DFT results

* double perovskite Sr2YTaO6, at p = 4 GPa: HSE06 calculated lowest direct bandgap 5.553 eV; vs lab value: Sr2YTaO6 (P21/c) at ambient pressure: band gap 4.7 eV (powder, diffuse reflectance)
* monoclinic Ni4Mo3WS16 [C2, #5]: PBEsol V/N 15.8 Å³/atom